Computed values

Compound  Symmetry  Case  Functional  Remark  Result  observed
macedonite (PbTiO3)  -  under biaxial strain of -3% in the (001) plane  DFT-PBEsol  -  bulk modulus 82 GPa  PbTiO3 (tetragonal perovskite, P4mm): bulk modulus = 82.4 GPa (298 K, Birch-Murnaghan fit with K0' fixed at 4, high-pressure X-ray diffraction)
C11b Ti2Pd  -  +1.5% (001) biaxial strain, out-of-plane dimension fixed  vdW-DF-cx  -  DOS within ~0.2 eV of EF 0.631 states/eV per atom; average Fermi velocity 4.150 10⁵ m/s  -
B2 ZrRu  Pm-3m  -  DFT-PBE  -  direction-averaged ρλ 15.63 10⁻¹⁶ Ω m²  -
Pd  Fm-3m  -1% biaxial strain in the (001) plane  MEAM (force field)  -  atomic volume 14.6 Å³/atom  unstrained Pd (Fm-3m): volume = 14.75 Å³/atom (diffraction)
TiSiC2  P-4m2  under biaxial strain of -2.4% in the (110) plane  DFT (LDA)  -  elastic strain energy 8.524 meV per atom; average in-plane stress (tensile positive) -5.215 GPa  -
2H-SiC  P6_3mc  under biaxial strain of -1% in the (10-10) plane  DFT-PBEsol  -  atomic volume 10.2 Å³/atom  unstrained SiC (P63mc): volume = 10.34 Å³/atom (diffraction)
InAl2PAs2  I-4m2  -  PET-OMat-S (machine-learned potential)  doubtful  mean phonon thermal conductivity κph at a temperature of 300 K 17.46 W m⁻¹ K⁻¹; κL (⊥ c, 300 K) 20.41 W m⁻¹ K⁻¹; average lattice thermal conductivity of the isotopically pure crystal at 300 K 17.49 W m⁻¹ K⁻¹  -
Li2Sn  P63/mmc  on the lattice of Ti2Sn  DFT-PBEsol  -  DOS within ~0.2 eV of EF 0.277 states/eV per atom  -